DFT results

According to r2SCAN+D3(BJ)-ATM, C6H4Br2O2S [Pc] (+2% (001) biaxial strain, out-of-plane dimension fixed) has a calculated band gap of 3.2 eV.
According to SOGGA11, ordered InAs0.125P0.375Sb0.5 [C2] (remark: doubtful: the gap is so narrow that the bands may be inverted) has a hole mass (harmonic mean over directions) of 0.058 m_e.
At the SevenNet-0 (machine-learned potential) level, CdAl4Sb4Se [R3m] shows an energy of formation of -0.3 eV/atom.
At the DFT-r2SCAN level, RuCo2Ni2Si10 [R3m] (at 3 GPa) shows a lattice constant a of 3.755 Å, a lattice constant c of 47.56 Å, a density of 5.294 g/cm³ and a mean distance to the nearest neighbour of 2.285 Å.
According to DFT-HSE06, 1T-SnSe2 [P-3m1] (remark: doubtful: it includes the strain energy of another functional's geometry) has an energy relative to the I4/mcm structure of -189.2 meV/atom.
According to DFT-r2SCAN, zircon-type LuVO4 [I4_1/amd] (uniaxially strained by -1% along [110]) has a calculated smallest direct gap of 3.286 eV. In the lab, unstrained LuVO4 (I41/amd) shows a band gap of 3.76 eV (optical absorption).
At the HISS level, TiNb2Pb [P4_2/mmc] shows a density of states within about 0.2 eV of the Fermi level of 0.571 states/eV per atom, a spin polarisation near the Fermi level of -6.61 % and a largest spin moment on one atom of 1.140 μB.
According to DFT-PBEsol, Sc2MnTeO8 [Cmmm] (no spin) (remark: doubtful: two programs disagree under PBEsol) has a reflectance at 589 nm of 35.95 %, a refractive index at 589 nm of 2.895, an extinction coefficient at 589 nm of 1.706 and a refractive index at 193 nm of 1.919.
According to GFN1-xTB (tight binding), AlB4N5 [I-4m2] has a calculated smallest direct gap of 2.217 eV.
According to HSE06+D3, CB4Cl6O [R3m] (at 0.5 GPa) (remark: doubtful) has a hole mass (harmonic mean over directions) of 4.073 m_e.
According to BLYP, In2O [P-3m1] (remark: doubtful: it relaxed to a cell whose proportions differ from the given one's by over 8%) has a calculated band gap of 0.3 eV.
At the LAK level, Hf3C2 [P4/mbm] (on the lattice of Hf3B2) shows a calculated band gap of 0.0 eV.
At the DFT-r2SCAN level, CrRh2Pb [I4/mmm] (+2% biaxial strain in the (001) plane, other dimensions held) shows a net moment of 0.0 μB/atom.
At the TPSS level, Sn4PbCdSe6 [C2/m] shows a median energy of the optical transitions of 2.087 eV.
At the DFT (LDA) level, InBiSe2 [R3m] (uniaxially strained by +1% along [1-100]) shows a volume of 28 Å³/atom.
According to DFT-PBEsol, Ga2BiSbO8 [Immm] has a shear modulus (Hill average) of 82.21 GPa, a Young's modulus (Hill average) of 214.3 GPa, a Poisson's ratio (Hill average) of 0.303, a longitudinal speed of sound in a polycrystal of 6.323 km/s, a transverse speed of sound in a polycrystal of 3.360 km/s and an elastic Debye temperature of 497.1 K.
According to DFT-PBEsol, CaCu2SiSe3Te [Cm] (Cm configuration, 44% heteroatomic pairs) has a hole mass (harmonic mean over directions) of 0.500 m_e and an energy relative to the Cm order with 54% unlike pairs of 14.14 meV/atom.
At the MACE-MPA-0 (machine-learned potential) level, SrGa4Ge3 [P4/mmm] (remark: doubtful: it relaxed to a cell whose proportions differ from the given one's by over 8%; without LO-TO splitting) shows a top optical phonon of 147 cm-1.
At the PET-OMat-S (machine-learned potential) level, Pd4Zn5 [I4/mmm] shows a volume of 15 Å³/atom.
According to PET-OMat-S (machine-learned potential), ordered TiMnIrGa0.5Al0.5 [P-4m2] has an elastic constant C44 of 108.0 GPa, a Poisson's ratio (Hill average) of 0.316, a longitudinal speed of sound in a polycrystal of 5.640 km/s, a transverse speed of sound in a polycrystal of 2.928 km/s and an elastic Debye temperature of 407.9 K.
According to rev-vdW-DF2, Ga3Se2S [P3m1] ((0001) plane strained biaxially by -0.75%) has a mean electron mass of 0.15 m_e.
At the PBEsol+SOC level, Sc2CoAl [P4/mmm] shows a net moment of 0.1 μB/atom.
According to DFT-PBEsol, PtPd2Al [Fmmm] (uniaxially strained by -1% along [100]) has a density of states within about 0.2 eV of the Fermi level of 0.588 states/eV per atom, an energy relative to the unstrained cell of 0.183 meV/atom and a uniaxial stress, positive in tension of -0.322 GPa.
According to DFT-r2SCAN, ordered Ga2CS0.5Se0.5 [I-4] (at the lattice parameters of Al4C2SSe) has a hole mass (harmonic mean over directions) of 0.316 m_e, a shear modulus (Hill average) of 70.32 GPa, a Young's modulus (Hill average) of 178.5 GPa, an elastic constant C11 of 195.4 GPa and an elastic constant C12 of 90.07 GPa.